DFT results

Calculations on Cd2NiO3 in P-3m1, no. 164 with DFT (PBEsol) yield a volume of 11.5 Å³ per atom.
With PET-OMat-S+D3(BJ) (machine-learned potential), we obtain for AlCr2O6Y in R3, no. 146 (R3-type order, 50% pairs of dissimilar atoms) (remark: not the ground state) a volume of 10.5 Å³ per atom.
With DFT (r2SCAN), we obtain for GeSi3Ti4 in P2/m, no. 10 (uniaxial strain ε = +1.5% along [100]) a volume of 15.0 Å³ per atom.
Calculations on C2HfMg2V3 in P3m1, no. 156 with DFT (PBEsol) yield a volume of 14.3 Å³ per atom.
Calculations on As3Ga2In3Sb2 in I-4m2, no. 119 (uniaxial strain ε = -2.4% along [100]) with TM yield a volume of 27.9 Å³ per atom.
Calculations on AlGaZr6 in P-6m2, no. 187 with DFT (PBEsol) yield a volume of 20.2 Å³ per atom.
Calculations on Sn2ZrS4Te2 in P-3m1 with rev-vdW-DF2 yield a volume of 25.7 Å³ per atom.
With SevenNet-0 (machine-learned potential), we obtain for LiOsAs2O6 in R3 a volume of 13.2 Å³ per atom.
With PET-OMAD-S (machine-learned potential), we obtain for Ge6SiSn in Amm2, no. 38 a volume of 23.8 Å³ per atom.
With DFT (PBEsol), we obtain for Bi2GeSe2Te2 in R-3m, no. 166 a volume of 27.5 Å³ per atom.
With N12, we obtain for Ge3OTi5 in P63/mcm, no. 193 a volume of 13.7 Å³ per atom.
Calculations on CsHI2 in I4/mcm, no. 140 (uniaxial strain ε = -0.5% along [100]) with DFT (PBEsol) yield a volume of 40.5 Å³ per atom.
With DFT (PBEsol), we obtain for NaCl-type zinc sulfide (ε_biax = -1.6% in the (001) plane) a volume of 15.6 Å³ per atom. When unstrained ZnS (16-layer polytype, P63mc) is measured, the volume is 19.78 Å³/atom (diffraction).
Calculations on C6H4ClBi3 in P-1, no. 2 with r2SCAN+D3(BJ) yield a volume of 17.1 Å³ per atom.
With PET-OMat-S (machine-learned potential), we obtain for PbSn2ZnS4 in P2/m a volume of 23.5 Å³ per atom.
Calculations on Na2CN2 in C2/m (+2% biaxial strain in the (001) plane) with DFT (r2SCAN) yield a volume of 13.0 Å³ per atom.
With MACE-MPA-0+D3(BJ) (machine-learned potential), we obtain for S5Zr in Cmcm, no. 63 a volume of 22.7 Å³ per atom.
Calculations on C7H8N4S in P21, no. 4 (ε_biax = -3% in the (001) plane) with HSE06+D3 yield a volume of 9.8 Å³ per atom. Experiment gives unstrained C7H8N4S (P21) a volume of 10.49 Å³/atom (296 K, diffraction).
With hybrid DFT (HSE06), we obtain for cubic calcium metasilicate perovskite in Pm-3m, no. 221 (at 9 gigapascals) a volume of 8.8 Å³ per atom. Experimentally, CaSiO3 (P-1) at ambient pressure has a volume of 13.23 Å³/atom (diffraction).
Calculations on PtAg3 in P63/mmc (started as P63/mmc) with SOGGA yield a volume of 17.5 Å³ per atom.
With MACE-MPA-0 (machine-learned potential), we obtain for AsCo2MgP in I4mm, no. 107 a volume of 13.9 Å³ per atom.
Calculations on CoPd2Pt2 in I4/mmm, no. 139 with DFT (PBEsol) yield a volume of 14.0 Å³ per atom.
Calculations on AlTi2W in P4/mmm, no. 123 with hybrid DFT (HSE06) yield a volume of 16.0 Å³ per atom.
With DFT (r2SCAN), we obtain for O6PbSr2Zr in Pmna, no. 53 a volume of 14.3 Å³ per atom.